Computed values

Within r²SCAN, Rh2Sb (space group Pnma) is found to have a cell length a of 5.795 Å, a lattice parameter b of 4.175 Å and a c-axis lattice parameter of 7.971 Å. Experiment gives it a = 5.736, b = 4.181, c = 7.949 Å (diffraction, on the paper's own axes).

Within r²SCAN, AlIrLa (space group Pnma) is found to have a cell length a of 7.186 Å, a lattice parameter b of 4.271 Å and a c-axis lattice parameter of 8.221 Å.

BaY2S3 (space group P-3m1) was studied in r²SCAN, where its cell length a equals 4.032 Å, its c-axis lattice parameter equals 10.31 Å, its mass per unit volume equals 4.704 g/cc, its mean nearest-neighbour distance equals 2.841 Å and its separation of the closest pair of atoms equals 2.781 Å.

Within HSE06, Ba2LaTaO6 (space group C2/m) is found to have a cell length a of 10.51 Å, a lattice parameter b of 6.088 Å, a c-axis lattice parameter of 6.149 Å and a lattice angle β of the conventional cell of 125.1 degrees.

Within r²SCAN+D3(BJ), the I(S) defect in Pt2TiSSe5 (space group P3m1) (1 in 4) is found to have a cell length a of 3.654 Å, a c-axis lattice parameter of 16.92 Å, a mean dopant-site bond length (CN = 3) of 2.733 Å and a lattice volume change on a per-atom basis of 2.361 %.

Zn7S6Te (space group Cm) was studied in HSE06, where its cell length a equals 16.98 Å, its lattice parameter b equals 3.914 Å and its c-axis lattice parameter equals 9.570 Å.

The In(Ge) defect in La2MgGeO6 (space group R-3) (1 in 4) was studied in r²SCAN, where its cell length a equals 5.584 Å, its c-axis lattice parameter equals 13.46 Å, its mean dopant-site bond length (CN = 6) equals 2.097 Å and its lattice volume change on a per-atom basis equals 3.288 %.

The Ge(Si) defect (site 1 of 2) in hexagonal diplatinum silicide (16.7% Ge) was studied in PBEsol, where its cell length a equals 6.528 Å, its c-axis lattice parameter equals 3.548 Å, its mean dopant-site bond length (CN = 9) equals 2.557 Å and its lattice volume change on a per-atom basis equals 1.268 %.